| compound | space group | system | method | remark | result | lab value |
|---|---|---|---|---|---|---|
| YNi4P2 | P42/mnm | - | r2SCAN meta-GGA | - | shear modulus 85 GPa; Young's modulus 220 GPa | - |
| YCuSeS | P3m1 | - | Boltzmann equation in the hybrid HSE06 | - | share of the lattice thermal conductivity that is tunnelling between modes at 300 K by the Boltzmann equation in HSE06 4.93 %; ratio of the best direction's lattice thermal conductivity to the worst's at 300 K by the Boltzmann equation in HSE06 1.41; lattice thermal conductivity in its worst direction at 300 K by the Boltzmann equation in HSE06 2.23 W/(m K); mean width of the phonons, as a share of their frequency, at 300 K by the Boltzmann equation in HSE06 4.65 %; mean lattice thermal conductivity in HSE06 at 300 K 2.84 W/(m K) | - |
| Pr8Ru3Ir2 | C2/m | - | r2SCAN, with independent particles | - | film's extinction coefficient k at 365 nm 3.05; film's refractive index n at 365 nm 2.27 | - |
| HfGeO3 | R-3 | - | strained cells' stresses (r2SCAN+rVV10) | - | longitudinal modulus, as AMSET was given it 80 GPa | - |
| SiS2 | P21/c | carriers: electrons | HSE06 hybrid DFT | - | least vertical distance from the electrons' band to the next, near its edge, in HSE06, up to 5 eV 0.00 eV | - |
| AlSiCN | Pmn21 | - | r2SCAN, for one domain at 0 K | - | size of the longitudinal piezoelectric coefficient d along c 2.1 pC/N | - |
| Co3Ni7 | C2/m | - | r2SCAN, quasi-harmonic to first order | - | mean linear thermal expansion at 300 K by r2SCAN 10.5 10⁻⁶/K; mean linear thermal expansion from 300 to 1000 K by r2SCAN 11.2 10⁻⁶/K; mean Grüneisen parameter at 300 K by r2SCAN 1.80; thermal pressure coefficient at 300 K by r2SCAN 6.62 MPa/K | - |
| SrMgFe(PO4)2 | P-1 | - | r2SCAN+U | - | free path beyond which half of the heat is carried at 300 K by the Boltzmann equation in r2SCAN+U 5.5 nm; share of the heat-carrying phonons' scattering that is by four-phonon collisions at 300 K by the Boltzmann equation in r2SCAN+U 19.0 % | - |
| ErCu3S3 | R-3 | - | r2SCAN meta-GGA | - | volume 17.2 Å³ per atom | - |
| Al2AsP | I-42d | - | ensemble Monte Carlo (on r2SCAN's valleys corrected by HSE06) | - | drift velocity of electrons at 100 kV/cm 1.43 10⁷ cm/s | - |
| NiAs-type MnSb | P63/mmc | (21-30) surface | r2SCAN meta-GGA | - | surface energy 0.90 J/m² | - |
| Hf4TiN4 | I4/m | - | r2SCAN meta-GGA | the magnetic order is undecided | net moment 0.05 μB per atom | - |
| CeB2O4Cl | P-1 | - | HSE06+D3 | - | net moment 0.12 μB per atom | - |
| MgZn7Se8 | F-43m | - | r2SCAN meta-GGA | - | computed band gap 1.95 eV | - |
| BiRhSe | P213 | temperature: 600, bands: hse06, carriers: holes, doping: 19 | AMSET without the carriers' screening of phonons (r2SCAN's bands fitted to HSE06's, without spin-orbit coupling) | - | share of polar phonons in the pure crystal's scattering of holes at 600 K 85 %; rate at which polar phonons scatter holes in the pure crystal at 600 K 24.8 per ps; conductivity with 10¹⁹ holes per cm³ at 600 K by AMSET 227 S/cm; Seebeck coefficient with 10¹⁹ holes per cm³ at 600 K by AMSET 445 μV/K | - |
| Sc3Ni2Zn9 | Immm | (011) surface, without spin polarization | r2SCAN meta-GGA | - | surface energy 1.36 J/m² | - |
| Gd3FeO6 | Cmc21 | - | r2SCAN, with HSE06's ε∞ | - | static permittivity 14.9 | - |
| Ho3WO7 | C2221 | - | r2SCAN+U | - | lowest optical vibration 50 cm⁻¹ | - |
| La5Si3O13 | P63/m | - | r2SCAN meta-GGA | - | density 5.47 g/cm³; energy above competing phases 49 meV/atom; cohesive energy 6.86 eV/atom | - |
| GaN (gallium mononitride) | - | temperature: 300 | HSE06 hybrid DFT | - | lattice thermal conductivity in its best direction at 300 K by the Boltzmann equation in HSE06 236.68 W/(m K); mean lattice thermal conductivity with one isotope of each element at 300 K by the Boltzmann equation in HSE06 319.40 W/(m K); share of the heat-carrying phonons' scattering that is by four-phonon collisions at 300 K by the Boltzmann equation in HSE06 5.5 %; free path beyond which half of the heat is carried at 300 K by the Boltzmann equation in HSE06 353.5 nm; lattice thermal conductivity along a at 300 K by the Boltzmann equation in HSE06 236.68 W/(m K); lattice thermal conductivity along b at 300 K by the Boltzmann equation in HSE06 236.68 W/(m K) | thermal conductivity 2 W/(cm K), or 200 W/(m K) (single crystal, 1e+18 carriers per cm³, in the basal plane, 298 K, n-type, laser flash) |
| LiNbO3-type lead nickelate | - | - | r2SCAN meta-GGA | - | largest atomic moment 1.57 μB; magnetisation 0.00 T; size of the spin polarisation at Fermi level 0.00 %; lead of parallel spins over the best other order -81 meV per magnetic atom | - |
| Sr3Al2N4 | Pnna | - | r2SCAN meta-GGA | - | lattice thermal conductivity along a at 300 K by the Boltzmann equation in r2SCAN 2.74 W/(m K); lattice thermal conductivity along b at 300 K by the Boltzmann equation in r2SCAN 5.85 W/(m K); lattice thermal conductivity along c at 300 K by the Boltzmann equation in r2SCAN 2.63 W/(m K); free path beyond which half of the heat is carried at 300 K by the Boltzmann equation in r2SCAN 9.9 nm; mean lattice thermal conductivity with one isotope of each element at 300 K by the Boltzmann equation in r2SCAN 3.79 W/(m K); share of the heat-carrying phonons' scattering that is by four-phonon collisions at 300 K by the Boltzmann equation in r2SCAN 5.7 % | - |
| MgCdGe2As4 | I-4 | temperature: 900, bands: hse06, carriers: electrons, doping: 19 | r2SCAN's bands fitted to HSE06's (with spin-orbit coupling) | - | band gap of the bands used, in HSE06 with spin-orbit coupling 1.03 eV | - |
| LuMnGe2 | Cmmm | - | r2SCAN meta-GGA | - | shear modulus 65 GPa; Young's modulus 154 GPa | - |
| moncheite (platinum ditelluride) | - | - | Eliashberg theory (on r2SCAN's linear response, with PBEsol's spin-orbit correction) | relaxed again to a c axis 7% longer than its try's | Sommerfeld coefficient γ in r2SCAN, with any correction for spin-orbit coupling 3.69 mJ/(mol K²); superconducting temperature by anisotropic Eliashberg theory in r2SCAN, with any correction for spin-orbit coupling 0.0 K; electron-phonon coupling λ 0.35; superconducting temperature by isotropic Eliashberg theory 0.0 K | - |
| Ba3NiO5 | I4/mcm | - | r2SCAN meta-GGA | - | bulk modulus 78 GPa | - |
| Sc2GeS | R-3m | - | r2SCAN meta-GGA | - | product of λ and the phonons' mean square energy in r2SCAN, with any correction for spin-orbit coupling 119 meV²; logarithmic mean energy of the phonons that couple in r2SCAN, with any correction for spin-orbit coupling 22.5 meV | - |
| Zn2SiTe4 | I-42m | - | Boltzmann equation in r2SCAN | - | share of the lattice thermal conductivity that is tunnelling between modes at 300 K by the Boltzmann equation in r2SCAN 1.08 %; ratio of the best direction's lattice thermal conductivity to the worst's at 300 K by the Boltzmann equation in r2SCAN 1.48; lattice thermal conductivity in its worst direction at 300 K by the Boltzmann equation in r2SCAN 4.71 W/(m K); mean width of the phonons, as a share of their frequency, in r2SCAN at 300 K 1.0 %; mean lattice thermal conductivity at 300 K by the Boltzmann equation in r2SCAN 5.45 W/(m K) | - |
| ZrIrSn | P-62c | no spin | r2SCAN meta-GGA | - | volume 19.2 Å³ per atom | ZrIrSn (P-62m): volume 18.88 Å³/atom (diffraction) |
| Mn3Al2Ge | C2/m | without spin polarization | r2SCAN meta-GGA | - | density 6.61 g/cm³; cohesive energy 3.29 eV/atom; states at Fermi level 0.748 per eV per atom | - |
| Ba3Sc4O9 | R-3m | - | r2SCAN meta-GGA | - | shear modulus 68 GPa; Young's modulus 174 GPa | - |
| Sc4GeS2 | Cmcm | - | r2SCAN meta-GGA | - | mean ε2 of the transitions between bands from 800 to 2500 nm 25.5; mean absorption of a small sphere in water from 700 to 1350 nm 9.1 μm² per μm³; mean absorption of a small sphere in water from 400 to 700 nm 18.6 μm² per μm³ | - |